DFT results

Calculations on CaZnOS [P63mc] with PBE+D3 yield a lattice parameter a of 3.735 angstrom and a unit-cell edge length c of 11.313 angstrom. As measured, it has a = 3.757 Å (hexagonal). With r2SCAN0, we obtain for rhombohedral Sb2Te3 [R-3m] a lattice parameter a of 4.263 angstrom and a unit-cell edge length c of 32.312 angstrom. When it is measured, a = 4.26 Å. With optB88-vdW, we obtain for B19 TiPt [Pmma] a lattice parameter a of 4.636 angstrom, a length of lattice vector b of 2.769 angstrom and a unit-cell edge length c of 4.871 angstrom. Experimentally, it has a = 4.592, b = 2.761, c = 4.838 Å (powder, on the paper's own axes). Calculations on RhSb3 [Im-3] with DFT (PBE) yield a lattice parameter a of 9.376 angstrom. As measured, it has a = 9.22 Å (skutterudite, X-ray diffraction). With rev-vdW-DF2, we obtain for Cs2CO3 [P21/c] a lattice parameter a of 6.096 angstrom, a length of lattice vector b of 10.129 angstrom, a unit-cell edge length c of 8.129 angstrom and a ∠(a, c) of 97.62 degrees. Calculations on H-phase Ti2AlC with PBE+D3 yield a lattice parameter a of 3.030 angstrom and a unit-cell edge length c of 13.564 angstrom. In the lab, Ti2AlC (P63/mmc) shows a = 3.04 Å (Cr2AlC type). With RPBE, we obtain for Na2SiO3 [Cmc21] a lattice parameter a of 10.765 angstrom, a length of lattice vector b of 6.248 angstrom and a unit-cell edge length c of 4.956 angstrom. As measured, Na2SiO3 (Cmc21) has a = 10.43, b = 6.02, c = 4.81 Å (diffraction, on the paper's own axes). Calculations on intermetallic Y5Sn3 [P63/mcm] with r2SCAN meta-GGA yield a lattice parameter a of 8.960 angstrom and a unit-cell edge length c of 6.599 angstrom. As measured, it has a = 8.902, c = 6.536 Å (diffraction). Calculations on magnetite (Fe3O4) [Fd-3m] with vdW-DF2 yield a lattice parameter a of 8.542 angstrom. In experiments on it, a = 8.42 Å (H1_1 (spinel type), diffraction). With DFT (PBEsol), we obtain for RbBa2P5O15 [Pc] a lattice parameter a of 8.694 angstrom, a length of lattice vector b of 7.328 angstrom, a unit-cell edge length c of 13.889 angstrom and a ∠(a, c) of 128.56 degrees. With r2SCAN+D3, we obtain for NaSc(SeO3)2 [Pnma] a lattice parameter a of 12.656 angstrom, a length of lattice vector b of 5.479 angstrom and a unit-cell edge length c of 8.097 angstrom. In the lab, NaSc(SeO3)2 (Pnma) shows a = 12.807, b = 5.465, c = 8.141 Å (298 K, diffraction, on the paper's own axes). With DFT (PBEsol), we obtain for magnesite (MgCO3) a lattice parameter a of 4.649 angstrom and a unit-cell edge length c of 14.932 angstrom. In experiments on it, a = 4.632, c = 14.991 Å. Calculations on magnetoplumbite (PbFe12O19) with DFT (PBEsol) yield a lattice parameter a of 5.581 angstrom and a unit-cell edge length c of 21.910 angstrom. In experiments on it, a = 5.9, c = 23.09 Å (magnetoplumbite, 298 K). Calculations on iron aluminum silicide (Fe3Al2Si4) [Cmcm] with B3LYP yield a lattice parameter a of 3.619 angstrom, a length of lattice vector b of 12.221 angstrom and a unit-cell edge length c of 10.098 angstrom. Experiment gives it a = 3.669, b = 12.385, c = 10.147 Å (293 K, diffraction, on the paper's own axes). With optB88-vdW, we obtain for rhombohedral perovskite CsGeI3 a lattice parameter a of 8.393 angstrom and a unit-cell edge length c of 10.578 angstrom. In the lab, it shows a = 8.358, c = 10.61 Å (293 K, diffraction). With HSE06 hybrid DFT, we obtain for A15 V3Ir a lattice parameter a of 4.730 angstrom. In experiments on it, a = 4.79 Å (A15).